formula  symmetry  system  method  result  experiment
Li4Tl(CN2)2(NH2)  Cmm2  -  DFT-HSE06  theoretical energy gap 3.11 eV  -
Zn7Al2O14H14Br6F4  P-1  -  r2SCAN+rVV10  shear modulus G 11 GPa; E 30 GPa  -
aluminum antimonate (AlSbO4)  I41md  -  DFT-r2SCAN  shear modulus G 131 GPa; E 329 GPa  -
hafnium indium carbide MAX phase  P63/mmc  spin-orbit: if heavy  the bands' velocities (r2SCAN, with PBEsol's spin-orbit correction)  r2SCAN plasma energy including any spin-orbit correction 4.11 eV  -
MgIr2O4  Fd-3m  (111)-oriented surface  DFT-r2SCAN  surface energy γ 1.44 J m⁻²  -
SrZnO2  Pnma  temperature: 300  DFT-HSE06  BTE-calculated κ_latt in the direction of easiest heat flow at 300 K (DFT-HSE06) 6.09 W/(m·K); average lattice thermal conductivity without isotope scattering at 300 K from the Boltzmann transport equation using HSE06 4.98 W/(m·K); HSE06-BTE ratio of four-phonon to total scattering for heat-conducting modes at T = 300 K 5.8 %; thermal-conductivity-weighted median phonon mean free path at 300 K from HSE06 BTE calculations 24.5 nm; κL along a at 300 K (HSE06, BTE) 4.86 W/(m·K); phononic thermal conductivity κph parallel to the crystallographic b axis at 300 K from the BTE at the HSE06 level 6.09 W/(m·K)  -
BiAsTe2S  R3m  (11-20)-oriented surface  r2SCAN+rVV10  surface energy γ 0.45 J m⁻²  -
TeSeO4  P21  -  r2SCAN+rVV10  net magnetization 0.00 μB per atom  -
Lu5Zr3Co16  P-4m2  -  DFT-r2SCAN  net magnetization 0.70 μB per atom  -
LiHg2InTe4  I-4  temperature: 300  Boltzmann equation in PET-MAD, on a structure that the potential relaxed and DFT didn't  MLIP-BTE fraction of phonon thermal conductivity arising from intermode tunneling at 300 K 6.17 %; Γ_4ph/Γ_total of heat-carrying modes (300 K, BTE, ML potential) 27.5 %; phonon mean free path at 50% cumulative lattice thermal conductivity at 300 K (BTE, machine-learning potential) 102.3 nm; MLIP lattice thermal conductivity in the a direction at 300 K from the phonon BTE 1.04 W/(m·K); κph,b (300 K, MLIP + BTE) 1.04 W/(m·K); phonon thermal conductivity along the c axis at 300 K from the BTE with an ML potential 0.95 W/(m·K)  -
Ba2La2Nd2Mg3HfTa2O18  P-1  -  DFT-r2SCAN  shear modulus G 80 GPa; E 202 GPa  -
Ba4Ru2O9  P63/mmc  -  DFT-r2SCAN  volume 16.8 A^3/atom  -
lithium vanadium disulfide (LiVS2)  P63/mmc  -  an independent-particle absorption spectrum (r2SCAN+rVV10, shifted to HSE06's gap)  theoretical maximum solar cell efficiency for a film 30 nm thick 23.3 %; theoretical offset of the absorption edge above Eg 0.02 eV; birefringence Δn at 589 nm 0.716; 589 nm refractive index 3.32  -
Ti3MnFe8Ga4  P4mm  -  DFT-r2SCAN  bulk modulus K 118 GPa  -
CuAu-ordered copper indium sulfide  P-4m2  temperature: 300  Boltzmann equation in the hybrid HSE06  mean phonon thermal conductivity at 300 K from Boltzmann transport with the HSE06 hybrid functional 9.62 W/(m·K); smallest eigenvalue of κ_lat (HSE06, phonon BTE, T = 300 K) 9.11 W/(m·K); κL,max/κL,min at 300 K (HSE06, BTE) 1.08; mode-averaged phonon linewidth normalized by frequency at 300 K with the HSE06 hybrid functional 2.2 %; relative coherence contribution to the lattice thermal conductivity at 300 K (BTE, HSE06) 0.73 %  CuInS2 (chalcopyrite, I-42d): thermal conductivity = 0.037 W/(cm K)
Ti3Ta6O14  P-1  -  r2SCAN+U  shear modulus G 80 GPa; E 207 GPa  -
MnCoNiSi  F-43m  -  DFT-r2SCAN  formation energy -0.46 eV per atom  -
BP  R3m  temperature: 300  r2SCAN+rVV10  lattice contribution to the thermal conductivity at 300 K, maximized over direction (Boltzmann equation, r2SCAN functional) 417.14 W/(m·K); directionally averaged lattice thermal conductivity κl at 300 K for a monoisotopic composition (Peierls–Boltzmann equation, r2SCAN) 418.76 W/(m·K); proportion of heat-carrying phonon scattering due to four-phonon interactions in an r2SCAN BTE calculation at 300 K 1.8 %; κ-weighted median phonon MFP (r2SCAN, BTE, 300 K) 696.4 nm; κ_lat along the a axis at 300 K from the phonon Boltzmann equation in r2SCAN 417.14 W/(m·K); component of the lattice thermal conductivity tensor along b at 300 K (DFT-r2SCAN, BTE) 417.14 W/(m·K)  BP (F-43m): thermal conductivity = 540 W/(m K)
CaHf3S6  R-3  -  r2SCAN+rVV10  net magnetization 0.00 μB per atom  -
Fe5O6  Cmc21  -  r2SCAN+U  formation energy -1.52 eV per atom  -
Sr4Al6WO16  I-4  -  DFT-r2SCAN  volume 15.8 A^3/atom  Sr4Al6WO16 (I-43m): volume = 15.48 Å³/atom (diffraction)
Li3Mg2ZnAs3  I-4m2  -  DD-RSH-CAM with spin-orbit coupling  theoretical energy gap 1.94 eV  -
Cs3ScTe3  Cmce  temperature: 300  Boltzmann equation in PET-MAD, on a structure that the potential relaxed and DFT didn't  mean phonon thermal conductivity κph at 300 K from the Peierls-Boltzmann equation with a learned interatomic potential 0.21 W/(m·K); lattice thermal conductivity along the most conductive direction at 300 K from the Boltzmann transport equation with a machine-learned potential 0.26 W/(m·K); lattice thermal conductivity along the least conductive direction at 300 K (BTE, machine-learned potential) 0.17 W/(m·K); κph anisotropy ratio (max/min, 300 K, MLFF + BTE) 1.47; MLIP-BTE average κ_lat at 300 K with no isotope scattering 0.21 W/(m·K); avg. phonon linewidth/frequency (300 K, BTE, ML potential) 6.58 %  -
Ti2Nb3Co4CuGe5  C2  -  DFT-r2SCAN  formation energy -0.50 eV per atom  -
La2MgO4  P42/ncm  (112) surface  DFT-r2SCAN  surface energy γ 1.11 J m⁻²  -
Rb2SnBr2F2  Pnma  -  r2SCAN+rVV10  crystal density 4.00 g/cm^3; cohesive energy 3.59 eV per atom  -
ordered BeSn0.5Ge0.5P2  I-4  -  DFT-HSE06  net magnetization 0.00 μB per atom  -
Zr9S  Fddd  wavelength: 633, thickness: 10  DFT-r2SCAN  CIELAB b* 1; C*ab 2; solar absorptance of a flat surface 38 %; daylight transmittance at a film thickness of 10 nm 21 %; width of the photon-energy interval showing hyperbolic behaviour 0.00 eV; variation of reflectance R with polarisation at 633 nm 2 points  -
Ba2BiF2  I4/mmm  (102) surface  r2SCAN+rVV10  surface energy γ 0.56 J m⁻²  -
Sc4Zr3NbN8  I4/mmm  -  linear response in r2SCAN  electron-phonon coupling strength 0.52  -
SrZnSbAs  I4/mmm  -  r2SCAN+rVV10  bulk modulus K 51 GPa  -
dimolybdenum carbide (Mo2C)  Pn-3m  -  DFT-r2SCAN  crystal density 7.54 g/cm^3; energy above the convex hull of competing phases 1147 meV per atom; electronic DOS g(EF) 0.64 per eV per atom  Mo2C (hexagonal close-packed L'3, P63/mmc): density = 9.18 g/cm³ (293 K, experimental)